According to vdW-DF-C09, CuCo7 (P4/mmm) (remark: doubtful: it includes the strain energy of another functional's geometry) has a formation energy of 0.08 eV/atom.

At the PET-OMat-S (machine-learned potential) level, L12 Ni3Ge (Pm-3m) shows a formation energy of -0.28 eV/atom. In experiments on it, the formation enthalpy is -117 kJ/mol.

At the PBEsol level, Mg4SnGe (P4/mmm) shows a formation energy of -0.23 eV/atom.

At the LDA level, Na5LiS6 (Amm2) (remark: doubtful: it includes the strain energy of another functional's geometry) shows a formation energy of -0.93 eV/atom.

At the SCAN level, FeSb2 (Pnnm) (remark: doubtful: it includes the strain energy of another functional's geometry) shows a formation energy of 0.05 eV/atom. Experimentally, FeSb2 (Pnnm) has a formation enthalpy of -15.1 kJ/mol (298 K).

According to LDA, SnGe5N8 (R-3m) has a formation energy of -0.24 eV/atom.

At the r2SCAN level, MoSnSe4 (Imma) shows a formation energy of -0.39 eV/atom.

At the PBE level, TiHfCN (P4/mmm) shows a formation energy of -1.36 eV/atom.

According to PBE, SrNi2Sb2 (P-4m2) has a formation energy of -0.17 eV/atom.

At the PBE+D3(BJ) level, ZrTe2 (P-3m1) shows a formation energy of -0.89 eV/atom. In experiments on ZrTe2 (P-3m1), the formation enthalpy is -294.1 kJ/mol, or -1.016 eV/atom (powder, 298.15 K, fluorine combustion calorimetry).

At the SevenNet-0 (machine-learned potential) level, W2MoNbS8 (P3m1) (remark: doubtful: it includes the strain energy of another functional's geometry) shows a formation energy of -0.88 eV/atom.

At the PBE level, Pb2SnTiO6 (Pmm2) shows a formation energy of -1.80 eV/atom.

At the r2SCAN level, WZr2TiSi4 (Pm) (remark: doubtful: it includes the strain energy of another functional's geometry) shows a formation energy of -0.64 eV/atom.

At the MACE-MPA-0 (machine-learned potential) level, ScAlNb2O8 (Cm) shows a formation energy of -3.05 eV/atom.

According to SevenNet-0 (machine-learned potential), Mg3ZnSe4 (Pm-3m) has a formation energy of -1.01 eV/atom.

At the r2SCAN level, Na2S3 (Cmc21) shows a formation energy of -0.82 eV/atom. In experiments on Na2S3 (phase not stated), the formation enthalpy is -103.4 kcal/mol (298 K).